First-principles data

monoclinic C<sub>2</sub>N<sub>4</sub>O<sub>4</sub>S<sub>3</sub> [C2/c] / mBEEF / calculated minimum direct energy gap 2.049 eV
tetragonal Tl<sub>2</sub>Li<sub>2</sub>SeTe [P4mm], on the lattice of K2Li2SeTe / HSE06 / calculated minimum direct energy gap 1.564 eV
rhombohedral Cd<sub>4</sub>HgSe<sub>2</sub>Te<sub>3</sub> [R3m], at 1 GPa / HSE06 / calculated minimum direct energy gap 0.783 eV
monoclinic Lu<sub>2</sub>AlNbO<sub>7</sub> [Cm] / HSE06@PBE / calculated minimum direct energy gap 6.350 eV
trigonal Ti<sub>2</sub>SnPtS<sub>8</sub> [P3m1], -0.8% biaxial strain in the (0001) plane / MN15 / calculated minimum direct energy gap 2.842 eV
monoclinic C<sub>11</sub>H<sub>7</sub>N [P2<sub>1</sub>], +1.5% biaxial strain in the (001) plane / r²SCAN50 / calculated minimum direct energy gap 5.823 eV
beta-Li<sub>3</sub>PO<sub>4</sub> [Pmn2<sub>1</sub>], -3% uniaxial strain along [100], other dimensions held / GW (G0W0@PBEsol) / calculated minimum direct energy gap 9.177 eV [measured: unstrained Li3PO4 (Pnma): optical gap = 8.37 eV (single crystal, 78 K, optical absorption edge at K = 100 cm-1)]
tetragonal Mg<sub>2</sub>CdZnTe<sub>4</sub> [I-42m], +2% biaxial strain in the (001) plane / HSE06 / calculated minimum direct energy gap 2.309 eV / strain energy 3.267 meV per atom / mean in-plane stress σ<sub>∥</sub> (positive = tensile) 0.840 GPa
alpha-NaCoO<sub>2</sub> / HSE03 / calculated minimum direct energy gap 3.928 eV
monoclinic Cu<sub>2</sub>CdSiO<sub>2</sub>Te<sub>2</sub> [C2] / HSE12 / calculated minimum direct energy gap 2.009 eV / 50th-percentile optical transition energy 5.538 eV
rhombohedral KNaSr<sub>2</sub>Cl<sub>6</sub> [R3], +2.25% uniaxial strain along [11-20], other dimensions held / HSE06 / calculated minimum direct energy gap 6.572 eV / strain energy 1.274 meV per atom / σ (uniaxial, tension positive) 0.735 GPa
LuScTa2O8 [P2], +1.5% biaxial strain in the (100) plane / LDA / calculated minimum direct energy gap 3.975 eV
triclinic C<sub>8</sub>H<sub>9</sub>NSe [P-1] / HSE06+D3(BJ) / calculated minimum direct energy gap 2.955 eV
wolframite-type InVO4 [P2/c], -1% biaxial strain in the (100) plane / PBE0 / calculated minimum direct energy gap 3.838 eV
Hg3Zn3S4Se2 [P3m1] / B3PW91 / calculated minimum direct energy gap 1.053 eV
CTe2 [P42/mnm] / HSE06+D3 / calculated minimum direct energy gap 1.939 eV
orthorhombic CsTlF<sub>2</sub> [Amm2] / HSE06 / calculated minimum direct energy gap 4.388 eV
C4F12O5Sb2 [C2/c], at 3 GPa / rVV10 / calculated minimum direct energy gap 3.635 eV
tetragonal Cd<sub>5</sub>SeTe<sub>4</sub> [I-4], +2.25% shear strain between [110] and [001] / PBE0@PBE / calculated minimum direct energy gap 1.895 eV [measured: unstrained Cd5SeTe4 (alloy, F-43m): band gap = 1.43 eV (photoluminescence)]
C6H4N2O [P21/c], at 0.5 GPa / HSE06+D3 / calculated minimum direct energy gap 3.530 eV
orthorhombic WO<sub>3</sub> [Pbcn], +1.2% uniaxial strain along [001] / PBEsol0 / calculated minimum direct energy gap 3.419 eV [measured: unstrained WO3 (P21/c): smallest direct gap = 3.5 eV (direct optical gap, photoelectrochemical)]
monoclinic HfSSe [C2/m], at 3 GPa / B1WC / calculated minimum direct energy gap 1.275 eV
Ge<sub>2</sub>Bi<sub>2</sub>S<sub>5</sub>, ultrathin sheet / HSE12s / calculated minimum direct energy gap 1.146 eV
Cs2KHfOF5 [I4mm] / HSE06 / calculated minimum direct energy gap 6.317 eV / G<sub>H</sub> 16.85 GPa / Young's modulus E in the Hill approximation 43.10 GPa / single-crystal elastic constant C11 52.52 GPa / single-crystal elastic constant C12 28.38 GPa / single-crystal elastic constant C13 18.32 GPa